crystal; symmetry; case; lab value; theory; result
ordered HfS0.2Se1.8; P3m1, trigonal; neutral O_i, cell size N_atoms = 45; -; r²SCAN+D3(BJ); "calculated widest gap near the Fermi level 0.463 eV; calculated gap between filled and empty levels 0.463 eV"
Ga6Te5Se; -; Sn_Ga (site 2 of 6) in a sheet, 1 in every 18 substituted; -; HSE; "calculated widest gap near the Fermi level 1.143 eV; calculated gap between filled and empty levels 0.000 eV"
cinnabar-type mercury(II) oxide; -; Cd_Hg, 1 in every 12 substituted; undoped HgO (Pnma): band gap 1.9 eV (powder); GW (G₀W₀@r²SCAN); "calculated widest gap near the Fermi level 2.336 eV; calculated gap between filled and empty levels 2.336 eV"
tetragonal STO; -; La_Sr, 1 in every 8 substituted; SrTiO3 (perovskite, I4/mcm): band gap 3.25 eV (single crystal, 8 K, time-gated photoluminescence); DD-r²SCANH; "calculated widest gap near the Fermi level 3.490 eV; calculated gap between filled and empty levels 0.000 eV"
HfSeH2; R3m, rhombohedral; -; -; r²SCAN; "calculated widest gap near the Fermi level 0.844 eV; calculated gap between filled and empty levels 0.844 eV"
ordered In0.375Ga0.375Al0.25N; C222, orthorhombic; -; -; DD-r²SCANH; "calculated widest gap near the Fermi level 2.587 eV; calculated gap between filled and empty levels 2.587 eV"
CdIn2O4; I41/amd; Pt substituting for In, 1 in 8; -; HSE; "calculated widest gap near the Fermi level 1.843 eV; calculated gap between filled and empty levels 0.000 eV"
orthorhombic perovskite cadmium metastannate; -; -; optical gap 3.0 eV (at an unstated temperature); AM05; "calculated widest gap near the Fermi level 0.940 eV; calculated gap between filled and empty levels 0.940 eV"
RbCu2Br3; Cmcm; I substituting for Br (4-fold site), 1 in 12; -; GGA-PBEsol; "calculated widest gap near the Fermi level 1.730 eV; calculated gap between filled and empty levels 1.730 eV"
SnPb5S6; C2/m, monoclinic; neutral Sn_i, cell size N_atoms = 36; -; HSE; "calculated widest gap near the Fermi level 0.446 eV; calculated gap between filled and empty levels 0.446 eV"
PbTiSr2O6; P2_1/c, monoclinic; -; -; DD-RSH-CAM; "calculated widest gap near the Fermi level 4.238 eV; calculated gap between filled and empty levels 4.238 eV"
Sn3Al2Zn3N8; P-4, tetragonal; Sc_Al (site 2 of 2), 1 in every 4 substituted; -; r²SCANh; "calculated widest gap near the Fermi level 1.820 eV; calculated gap between filled and empty levels 1.820 eV"
InSbO3; -; Ge substituting for In in a sheet, 1 in 6; -; sX-LDA; "calculated widest gap near the Fermi level 2.769 eV; calculated gap between filled and empty levels 0.671 eV; net spin moment of the cell 1 μB; largest spin moment on one atom 0.308 μB"
ZnCd5S3Se3; P3m1, trigonal; -; -; DFT-LDA; "calculated widest gap near the Fermi level 0.454 eV; calculated gap between filled and empty levels 0.454 eV"
Ac3O4I; P4/mmm, tetragonal; Se_I, 1 in every 4 substituted; -; r²SCAN+D3(BJ)-ATM; "calculated widest gap near the Fermi level 3.297 eV; calculated gap between filled and empty levels 0.000 eV"
Hf2CuLaN4; Cmcm, orthorhombic; Y_La, 1 in every 6 substituted; -; HSE; "calculated widest gap near the Fermi level 1.030 eV; calculated gap between filled and empty levels 1.030 eV"
CuBaAs; P2_13, cubic; Ca_Ba, 1 in every 16 substituted; -; DFT-LDA; "calculated widest gap near the Fermi level 0.663 eV; calculated gap between filled and empty levels 0.663 eV"
Ni2GeO4 (nickel germanate); Fd-3m, cubic; H_O, 1 in every 16 substituted; -; HSE; "calculated widest gap near the Fermi level 2.095 eV; calculated gap between filled and empty levels 2.095 eV; net spin moment of the cell 15 μB; largest spin moment on one atom 1.718 μB"
Ca2BN2F; Pnma, orthorhombic; -; -; r²SCAN+rVV10; "calculated widest gap near the Fermi level 3.398 eV; calculated gap between filled and empty levels 3.398 eV"
Hg3Cd3SeTe5; P3m1, trigonal; -; -; HSE; "calculated widest gap near the Fermi level 0.303 eV; calculated gap between filled and empty levels 0.303 eV"
Al4Ga3P6Sb; R3m, rhombohedral; -; -; r²SCAN0; "calculated widest gap near the Fermi level 1.335 eV; calculated gap between filled and empty levels 1.335 eV"
Ba3SiO5 (tribarium silicate); I4/mcm, tetragonal; Cu_Si, 1 in every 4 substituted; -; optPBE-vdW; "calculated widest gap near the Fermi level 3.431 eV; calculated gap between filled and empty levels 0.000 eV"
Ca3Li4Si2N6; C2/m, monoclinic; neutral Si_Li, cell size N_atoms = 30; -; HSE; "calculated widest gap near the Fermi level 2.017 eV; calculated gap between filled and empty levels 0.000 eV"
ordered Cd0.125Zn0.875S0.875Se0.125; P3m1, trigonal; -; -; HSE; "calculated widest gap near the Fermi level 1.826 eV; calculated gap between filled and empty levels 1.826 eV"